| compound | symmetry | case | method | remark | result | experiment |
|---|---|---|---|---|---|---|
| Au<sub>2</sub>Co<sub>7</sub>Sn<sub>3</sub> | P3m1 | - | DFT (PBEsol) | - | D<sub>calc</sub> 11.41 g/cc; ⟨d<sub>NN</sub>⟩ 2.514 Å; lattice parameter a 4.162 Å | - |
| MoSeTe | P63mc | - | DFT-LDA | - | c<sub>13</sub> 14.82 GPa; c<sub>33</sub> 55.03 GPa; c<sub>44</sub> 20.79 GPa; ν (Hill average) 0.208 | - |
| anti-Ruddlesden-Popper Sr4Sb2O | I4/mmm | - | SevenNet-l3i5+D3(BJ) (machine-learned potential) | without LO-TO splitting | ω<sub>max</sub>(Γ) 307 cm-1 | - |
| orthorhombic tridymite (SiO<sub>2</sub>) | C222<sub>1</sub> | - | DFT (PBEsol) | - | lattice parameter a 4.982 Å; lattice parameter b 8.840 Å; cell parameter along the c axis 8.311 Å; D<sub>calc</sub> 2.181 g/cc; ⟨d<sub>NN</sub>⟩ 1.615 Å; minimum nearest-neighbour distance for Si 1.610 Å | a = 5.034, b = 8.755, c = 8.212 Å (diffraction, on the paper's own axes), density 2.26 g/cm³ (α-tridymite) |
| Au<sub>2</sub>GaAl<sub>3</sub> | Pmmm | at 3 GPa | DFT (PBEsol) | doubtful: it relaxed to a cell whose proportions differ from the given one's by over 8% | atomic volume 18.3 Å³/atom | - |
| MnFePt | P3m1 | with the lattice vectors of MnFeNi | DFT-LDA | - | density of electronic states g(E) within roughly 0.2 eV on either side of the Fermi level 1.071 states/eV per atom; mean Fermi velocity ⟨v<sub>F</sub>⟩ 3.744 10⁵ m/s | - |
| Ag<sub>3</sub>SBr | R3 | - | rSCAN | - | conduction-band effective mass 0.22 m0 | - |
| SnGeTe<sub>2</sub> | Cm | -1.5% (100) biaxial strain, out-of-plane dimension fixed | DFT (PBEsol) | - | strain energy per atom 5.401 meV atom⁻¹; average in-plane stress (tensile positive) -1.842 GPa | - |
| AuCuSn<sub>8</sub> | C222 | biaxial ε<sub>∥</sub> = -1%, (001) plane | DFT (PBE) | doubtful | strain perpendicular to the (001) plane 0.860 % | - |
| cubic LaAlO<sub>3</sub> | Pm-3m | - | GW (G0W0 from PBE) | - | calculated energy band gap 4.62 eV | LaAlO3 (amorphous): band gap 5.6 eV |
| Zn5S3Se2 | R3m | +3% shear strain between [0001] and [1-100] | PET-OMat-S+D3(BJ) (machine-learned potential) | - | strain energy per atom 1.480 meV atom⁻¹; τ 0.765 GPa | - |
| K<sub>2</sub>ZnZrO<sub>4</sub> | F-43m | at 3 GPa | PBEsol+U | - | atomic volume 19.9 Å³/atom | - |
| half-Heusler MgAuSn | - | - | DFT (PBEsol) | - | ΔH<sub>f</sub> -0.48 eV/atom | - |
| TaWCN | Pmm2 | - | DFT (PBEsol) | without LO-TO splitting | ω<sub>max</sub>(Γ) 684 cm-1 | - |
| GaN | - | sheet | DFT-LDA | - | average in-plane Young's modulus of the sheet 115.8 N/m | - |
| Zn<sub>4</sub>S<sub>3</sub>Se | P3m1 | - | DFT (PBEsol) | - | ΔH<sub>f</sub> -0.78 eV/atom | - |